Mg3CuO4 (No. 221)
functional: CHGNet 0.3.0 (machine-learned potential)
bulk modulus B: 144 GPa

Mg7Hf (Fm-3m)
functional: PBE
bulk modulus B: 45 GPa

Pt2AgCu3 (No. 6)
functional: EAM (force field)
bulk modulus B: 143 GPa

B2 AlPd (Pm-3m)
functional: PET-MAD-S 1.6 (machine-learned potential)
bulk modulus B: 149 GPa

ordered In0.5Ga0.5Sb (No. 156)
functional: LDA
bulk modulus B: 50 GPa

antiperovskite MgCNi3
functional: PBE
bulk modulus B: 174 GPa
lab value: bulk modulus = 156.9 GPa (powder, synchrotron XRD in a diamond anvil cell to 32 GPa)

rock-salt zinc telluride (No. 225)
functional: LDA
bulk modulus B: 70 GPa
lab value: ZnTe (F-43m): bulk modulus = 51 GPa

Fe2NiCu2 (No. 71)
functional: EAM (force field)
bulk modulus B: 135 GPa

Sr2AsF (No. 123)
functional: PBEsol
bulk modulus B: 48 GPa

alpha-chromium
functional: PET-OMat-S (machine-learned potential)
bulk modulus B: 204 GPa
lab value: bulk modulus = 160.1 GPa (293 K)

BaTaO3 (Pm-3m)
functional: PBEsol
bulk modulus B: 196 GPa

In3GaSe2S2 (No. 156)
functional: PET-OMat-S+D3(BJ) (machine-learned potential)
bulk modulus B: 30 GPa

CuCo2BiO4 (No. 12)
functional: MACE-MPA-0 (machine-learned potential)
bulk modulus B: 99 GPa

VAlN (No. 129)
functional: PET-MAD-S 1.6 (machine-learned potential)
bulk modulus B: 170 GPa

HfPtGe (No. 216), on the lattice of TiPtGe
functional: PBE
bulk modulus B: 225 GPa

y-yttrium disilicate
functional: MACE-MPA-0 (machine-learned potential)
bulk modulus B: 105 GPa
lab value: Y2Si2O7 (γ, P21/c): bulk modulus = 112 GPa (ceramic)

RbSn2AsBr2 (No. 187), on the lattice of RbPb2AsBr2
functional: PBEsol
bulk modulus B: 26 GPa

InAl5P6 (No. 25), on the lattice of InAl5As6
functional: PET-MAD-S 1.6 (machine-learned potential)
bulk modulus B: 52 GPa

Zr2V2GeSi (No. 99)
functional: PET-OMat-S (machine-learned potential)
bulk modulus B: 147 GPa

R8 germanium
functional: GFN1-xTB (tight binding)
bulk modulus B: 60 GPa
lab value: Ge (diamond, Fd-3m): bulk modulus = 77.2 GPa (298 K)

CsKTe (F-43m)
functional: LDA
bulk modulus B: 15 GPa

Y5GaN6 (P-6m2)
functional: PET-OMAD-S (machine-learned potential)
bulk modulus B: 133 GPa

open-framework silicon (Si24)
functional: PET-OMat-S (machine-learned potential)
bulk modulus B: 75 GPa
lab value: bulk modulus = 91 GPa (powder, synchrotron X-ray diffraction in a diamond anvil cell)

InGa4AlSb6 (No. 146)
functional: PET-OMat-S+D3(BJ) (machine-learned potential)
bulk modulus B: 48 GPa